First-principles data

r2SCAN gives the lithium silver phosphide Li2AgP (Cmcm) a volume of 16.6 Å³ per atom.
MACE-MPA-0 (machine-learned potential) gives Sr4Ni3Sb (Pmm2) a volume of 28.5 Å³ per atom.
PBEsol gives the rubidium copper nickel chloride Rb2CuNiCl6 (P-3m1) (remark: doubtful) a volume of 23.6 Å³ per atom.
optPBE-vdW gives C28H20F4N6 (P21/m) (at 3 GPa) (remark: doubtful: the cell isn't fully relaxed) a volume of 8.9 Å³ per atom. As measured, C28H20F4N6 (P21/m) at ambient pressure has a volume of 10.20 Å³/atom (100 K, diffraction).
r²SCAN+SOC gives the zirconium sulfide Zr2S (P63/mmc) a volume of 20.4 Å³ per atom.
r2SCAN predicts that the strontium aluminum silicide Sr4Al5Si (Amm2) has a volume of 29.4 Å³ per atom.
PBE+U predicts that Eu3Ir4Zn7 (Immm) has a volume of 20.4 Å³ per atom.
r2SCAN predicts that Ta2TiSi2C5 (P3m1) (at 20 GPa) has a volume of 11.4 Å³ per atom.
r²SCAN+SOC predicts that Hf4Pd5In intermetallic (P4/mmm) has a volume of 18.1 Å³ per atom.
PET-OMat-S (machine-learned potential) predicts that RuZn2Cu4 intermetallic (R3m) has a volume of 12.9 Å³ per atom.
PET-OMAD-S (machine-learned potential) gives the hafnium zirconium boride HfZrB (P21/m) (P21/m order with 54% unlike pairs) a volume of 16.2 Å³ per atom.
r²SCAN+rVV10 predicts that Ge3C2 (I-4m2) (at 2 GPa) has a volume of 14.1 Å³ per atom.
MACE-MPA-0 (machine-learned potential) predicts that MnPd5 intermetallic (Amm2) has a volume of 15.5 Å³ per atom.
r2SCAN predicts that RuCu5 intermetallic (Cmmm) (at 5 GPa) has a volume of 11.6 Å³ per atom.
r²SCAN+D4 gives C7H6N4S (P-1) (at 1 GPa) a volume of 10.0 Å³ per atom. Experimentally, C7H6N4S (P-1) at ambient pressure has a volume of 11.13 Å³/atom (100 K, diffraction).
r²SCAN+D3(BJ) gives Sb2Se2Te (R3m) a volume of 28.8 Å³ per atom. Experimentally, Sb2Se2Te (R3m) has a volume of 28.79 Å³/atom (diffraction).
MACE-MPA-0 (machine-learned potential) predicts that the lanthanum cobalt phosphide LaCo2P (Cmmm) has a volume of 16.0 Å³ per atom.
MACE-MPA-0 (machine-learned potential) gives Ir2PtNi intermetallic (Pmm2) a volume of 14.0 Å³ per atom.
PBEsol gives HfCoGe (Pnma) (+1.5% uniaxial strain along [010]) a volume of 14.9 Å³ per atom.
HSE12s predicts that AuAg4 intermetallic (I4/mmm) has a volume of 17.8 Å³ per atom.
rVV10 predicts that Pb2SbTe2Se (Pm) has a volume of 34.0 Å³ per atom.
r2SCAN gives the tantalum gallium carbide Ta2GaC (P63/mmc) (at 15 GPa) a volume of 13.3 Å³ per atom.
PET-OMat-S (machine-learned potential) predicts that Sc5Ni intermetallic (C2/m) (at 2 GPa) has a volume of 21.0 Å³ per atom.
rVV10 gives C8H2F4S4 (C2/m) (at 4.5 GPa) a volume of 13.4 Å³ per atom.